PET-OMat-S (machine-learned potential) predicts that AlCu3Y2 (R-3m) has a C44 of 26.10 GPa, a highest zone-center phonon frequency of the computed cell of 257.9 1/cm, a ν (Hill average) of 0.305, a longitudinal wave speed cL in a polycrystal of 4.438 km s⁻¹, a transverse elastic wave velocity in the polycrystal of 2.351 km s⁻¹ and a θD from elastic constants of 299.8 K.
GGA-PBEsol predicts that CoCu8 (I4/mmm) has a formation energy of 0.1 eV/atom.
When unstrained HfO2 (phase not stated) is measured, the smallest direct gap is 5.9 eV. M06-2X gives HfO2 (Pmn21) (+1.12% shear strain between [100] and [010]) a computed lowest direct band-gap energy E_dir of 8.855 eV.
r²SCAN gives Ag2Co3Cu (C2/m) a volume per atom of 13 Å3/atom.
GGA-PBEsol gives C2FeSc (Amm2) ((001) in-plane biaxial strain of +1.6%) a length of lattice vector a of 3.241 Å, a b-axis lattice constant of 4.531 Å, a cell parameter along the c axis of 5.704 Å, a ρ of 4.949 g cm⁻³, an average nearest-neighbor distance of 1.778 Å and a d_min(Sc–first shell) of 2.431 Å.
r2SCAN+D3(BJ)+SOC predicts that P3SbSi2Zn2 (C2) (using the Zn2Si2P3As cell parameters) has an electron effective mass m* of 0.31 m0.
Experiment gives unstrained TlCl (Pm-3m) an electronic permittivity of 5.1 (square of refractive index). Experiment gives unstrained TlCl (cubic, Pm-3m) a refractive index of 2.198 (at 750 nm). GGA-PBEsol predicts that rock-salt thallium chloride (Fm-3m) ((110) in-plane biaxial strain of -2%) has a min. optical phonon freq. at Γ (imag. as negative) of 75.18 1/cm, an average high-frequency dielectric constant of 4.775 and a n_avg (long-wavelength limit, mean over directions) of 2.185.
HSE06+D3(BJ) gives AsFO (P21) (initialized in the P21 phase) a computed E_gap of 5.3 eV.
r2SCAN+D3(BJ) gives Pt3Se6Te2V (P3m1) (uniaxial strain ε = -2% along [11-20]) (remark: doubtful: the cells may differ in a second way, such as a distortion that only some of them made, so their differences needn't come from the stated change) a density of states within about 0.4 eV of the Fermi energy of 0.334 states/eV per atom.
SevenNet-0 (machine-learned potential) predicts that Cd2Mg3O8Zn3 (Cm) has a formation energy of -1.8 eV/atom.
r2SCAN+rVV10 predicts that Al8CoNiRh6 (I4/mmm) ((001)-plane biaxial strain: +3%, cell clamped out of plane) has a density of states within about 0.4 eV of the Fermi energy of 0.380 states/eV per atom, an E_strained − E_unstrained of 32.36 meV atom⁻¹ and a mean in-plane stress σ∥ (positive = tensile) of 12.63 GPa.
MGGAC predicts that MnFeCo2Pb2 (Pmc21) has a magnetic moment per atom of 1.6 μB/atom.
PBEsol+DMFT gives MnB4 (manganese tetraboride) (Immm) (under +1.5% shear between [001] and [100]) a maximum long-time d-shell magnetic moment in the paramagnetic phase of 0.457 μ_B, a maximum instantaneous local moment of a d shell of 1.800 μ_B and a quasiparticle mass renormalisation of 1.981.
DFT-LDA gives FeNi4Rh (Amm2) a magnetic moment per atom of 1.0 μB/atom.
MACE-MPA-0 (machine-learned potential) gives Ag5Pd5Sn2 (Pmm2) (Pmm2-ordered, unlike-pair fraction 58%) a G_VRH of 30.81 GPa, an isotropic Young's modulus in the Voigt–Reuss–Hill (VRH) scheme of 83.79 GPa, an energy difference ΔE with respect to the Pmmm arrangement having 67% dissimilar-atom pairs of -0.797 meV atom⁻¹, a ν (Hill average) of 0.360, a longitudinal wave speed cL in a polycrystal of 3.672 km s⁻¹ and a transverse elastic wave velocity in the polycrystal of 1.718 km s⁻¹.
As measured, unstrained Sr2AlNbO6 (Fm-3m) has a = 7.786 Å (experimental cell edge). HSE predicts that cubic double perovskite strontium aluminum niobate (uniaxial strain ε = +2.4% along [111]) has a length of lattice vector a of 7.807 Å, a ρ of 5.463 g cm⁻³, an average nearest-neighbor distance of 2.092 Å, a d_min(Sr–first shell) of 2.733 Å, a maximum first-shell bond length around strontium of 2.801 Å and a mean transverse strain ε_trans of -0.501 %.
MACE-MPA-0 (machine-learned potential) gives In5Lu3 (Cmmm) a formation energy of -0.4 eV/atom.
HSE predicts that O6PtSb2Sr (R3) has a computed lowest direct band-gap energy E_dir of 2.519 eV.
TM predicts that Au2Mg3Zn (Cmmm) (uniaxial strain ε = -1% along [010]) has a computed E_gap of 0.0 eV.
HSE gives NbW2Mo8 (C2/m) (-1.6% biaxial strain in the (010) plane) a computed E_gap of 0.0 eV.
In experiments on NaSbF6 (Fm-3m), the volume is 17.13 Å³/atom (diffraction). DFT-LDA gives NaSbF6 (sodium hexafluoroantimonate) (Fm-3m) a volume per atom of 17 Å3/atom.
LAK gives LiNbPt2 (P4/mmm) a volume per atom of 15 Å3/atom.
r²SCAN gives MgPt2Sc3 (P4/mmm) a volume per atom of 19 Å3/atom.
PET-OMat-S (machine-learned potential) gives Al6LaY2Zn6 (Fmmm) a formation energy of -0.4 eV/atom.